[PET-OMat-S (machine-learned potential)] Rb4Se4Zr (P-43m), biaxially strained by -1% in the (110) plane: cell volume per atom = 39.0 Å³/atom
[DFT (PBEsol)] Cu3Pd3Sn2 (Pmm2): cell volume per atom = 14.8 Å³/atom
[DFT (PBE)] DyNi3Cu2In (R-3m): cell volume per atom = 14.9 Å³/atom
[DFT (PBE)] Pd2CoNiSn2Si2 (Pm): cell volume per atom = 16.3 Å³/atom
[DFT (PBEsol)] RuNiSi2 (P21), +1.6% uniaxial strain along [001]: cell volume per atom = 12.0 Å³/atom
[PET-OMat-S (machine-learned potential)] spinel Cr2CuSe4: cell volume per atom = 20.0 Å³/atom; vs experiment: volume = 19.72 Å³/atom (293 K, diffraction)
[DFT (PBE)] ordered W0.75Mo0.25Fe2 (P3m1), biaxially strained by -2% in the (10-10) plane (remark: doubtful): cell volume per atom = 11.9 Å³/atom
[DFT (PBEsol)] AlAs3In5P3 (P3m1): cell volume per atom = 25.9 Å³/atom
[PET-MAD-S 1.6 (machine-learned potential)] MoO9W2 (P-3m1), biaxially strained by +0.75% in the (0001) plane: cell volume per atom = 13.7 Å³/atom
[PBE+D3(BJ)] trigonal Se (P3221), biaxially strained by +2.4% in the (0001) plane: cell volume per atom = 25.3 Å³/atom; vs experiment: unstrained Se (P3221): volume = 27.10 Å³/atom (diffraction)
[PET-MAD-S 1.6+D3(BJ) (machine-learned potential)] Cl4Ti (P2/c), biaxially strained by -1.6% in the (001) plane: cell volume per atom = 24.2 Å³/atom; vs experiment: unstrained Cl4Ti (P21/c): volume = 29.62 Å³/atom (150 K, diffraction)
[DFT (PBEsol)] C2Co3Mg2Pt3 (P-4m2): cell volume per atom = 12.5 Å³/atom
[Stillinger-Weber (force field)] ordered CdS0.5Se0.25Te0.25 (R3m): cell volume per atom = 27.6 Å³/atom
[MACE-MPA-0 (machine-learned potential)] Nb2O5 (Pmmn): cell volume per atom = 14.7 Å³/atom; vs experiment: Nb2O5 (C2/c): volume = 11.91 Å³/atom (diffraction)
[DFT (PBEsol)] O5RuW (Amm2), biaxially strained by +1.5% in the (010) plane: cell volume per atom = 13.1 Å³/atom
[PET-MAD-S 1.6 (machine-learned potential)] ordered LaGa0.5Al0.5O3 (P4/mmm), pressure: 7.5 GPa: cell volume per atom = 10.8 Å³/atom
[PET-MAD-S 1.6 (machine-learned potential)] CuBr (Fm-3m): cell volume per atom = 19.0 Å³/atom; vs experiment: CuBr (F-43m): volume = 23.03 Å³/atom (diffraction)
[optB88-vdW] NV (P63mc), biaxially strained by +1.5% in the (0001) plane: cell volume per atom = 10.9 Å³/atom; vs experiment: unstrained NV (Fm-3m): volume = 8.82 Å³/atom (293 K, diffraction)
[DFT (PBEsol)] Eu2O6SnTi (P4/mmm): cell volume per atom = 12.5 Å³/atom
[r2SCAN+D4] ordered In0.4Al0.6P0.4As0.6 (R3m), pressure: 8 GPa: cell volume per atom = 21.7 Å³/atom
[rev-vdW-DF2] Al4In2N5Sb (P3m1), pressure: 1 GPa: cell volume per atom = 14.3 Å³/atom
[PET-OMAD-S (machine-learned potential)] AgBiK2 (Cmcm): cell volume per atom = 34.5 Å³/atom; vs experiment: AgBiK2 (C2221): volume = 35.01 Å³/atom (diffraction)
[DFT (PBE)] ordered NiPtGe0.5Si1.5 (Pm): cell volume per atom = 14.2 Å³/atom
[DFT (PBE)] C2VZr (P4/mmm): cell volume per atom = 11.1 Å³/atom